| Compound | Space group | Theory | Result | experiment |
|---|---|---|---|---|
| Au1 F6 Zn1 | No. 14 | HSE06 | calculated minimum direct band gap 2.11 eV; bandgap calculated with spin–orbit coupling (SOC) 2.08 eV | - |
| V3CrGa2C2 | P3m1 | r2SCAN | magnetization M 0.00 μ_B/atom | - |
| Mg3 Ni2 Tb2 | No. 65 | r2SCAN | mean atomic volume 21.4 Å³/atom | volume 22.04 Å³/atom (295 K, diffraction) |
| Ir1 La3 Sn2 | No. 62 | r2SCAN | DOS at EF with SOC 0.19 per eV per atom | - |